[r²SCAN] Ti3Sc3N5 in R3m, no. 160: magnetic moment per atom = 0.00 μB per atom
[r²SCAN] Zr6Sc6Sr2BaSb6S3 in Pmmn, no. 59: cell volume per atom = 24.5 Å³ per atom
[HSE] CdPt4BaB2 in I-42m, no. 121: computed band gap Eg = 0.00 eV
[r²SCAN] MgCu6O8 in Fm-3m, no. 225, (331) surface: γ_surf = 0.96 J m⁻²
[the study of adsorption in HSE06+D4 (starting from r²SCAN's structures)] Sn5Ag2YTe8 in I4/mmm, no. 139, (100) surface: energy of adsorption of hydrogen from D4-corrected HSE06 = -0.19 eV, CO adsorption energy (HSE06+D4) = -0.40 eV, E_ads(H) − E_ads(CO) (HSE06+D4) = 0.20 eV
[r²SCAN+rVV10] GdMg3BeB7F32 in P1, no. 1 (remark: the magnetic order is undecided): max. atomic moment = 6.85 Bohr magnetons, μ0M = 0.17 T, energy of the lowest non-ferromagnetic order relative to the ferromagnetic state = 0.0 meV per magnetic atom
[HSE] stannite copper cadmium germanium selenide: computed band gap Eg = 0.93 eV [experimental value: optical gap 1.2 eV (taken as a direct gap, at 300 K, from a Tauc plot of absorption, on a single crystal)]
[HSE06+D3] NaCu2SbS4 in I-4: computed band gap Eg = 1.40 eV